Computed values

[r2SCAN] Y3O4Br in No. 63: formation energy from the elements = -3.63 eV atom⁻¹
[r2SCAN+rVV10] PdGa3(NO2)4(NO3)16 in No. 5: formation energy from the elements = -0.40 eV atom⁻¹
[r2SCAN] Cs2Mg3SnP4 in No. 72: formation energy from the elements = -0.71 eV atom⁻¹
[r2SCAN] HfP4O12 in No. 60: formation energy from the elements = -2.55 eV atom⁻¹
[r2SCAN+rVV10] antifluorite dimagnesium germanide: formation energy from the elements = -0.35 eV atom⁻¹ [lab value: formation enthalpy = -120 kJ/mol (most negative of the published measurements)]
[r2SCAN] Rh2Cd2B in No. 63: formation energy from the elements = -0.33 eV atom⁻¹
[r2SCAN] TlZnPO4 in P21: formation energy from the elements = -2.00 eV atom⁻¹
[r2SCAN] Ca2Hg in Pnma: formation energy from the elements = -0.46 eV atom⁻¹ [lab value: formation enthalpy = -120 kJ/mol (298 K, Knudsen effusion mass spectrometry)]
[r2SCAN] ScTe in P63/mmc: formation energy from the elements = -1.32 eV atom⁻¹
[r2SCAN] B19 TiPd in No. 51: formation energy from the elements = -0.55 eV atom⁻¹
[r2SCAN] gallium sesquiselenide in No. 15: formation energy from the elements = -0.65 eV atom⁻¹ [lab value: Ga2Se3 (phase not stated): formation enthalpy = -406 kJ/mol]
[HSE06] RbTbMo2O8 in No. 15: formation energy from the elements = -2.42 eV atom⁻¹
[r2SCAN] Ta2As4O11 in No. 2: formation energy from the elements = -1.98 eV atom⁻¹
[r2SCAN] Hf4Al3 in P6/mmm: formation energy from the elements = -0.45 eV atom⁻¹
[r2SCAN+rVV10] Ta3W2Mo4 in P-3m1: formation energy from the elements = -0.14 eV atom⁻¹
[r2SCAN+U] orthorhombic holmium manganite: formation energy from the elements = -3.08 eV atom⁻¹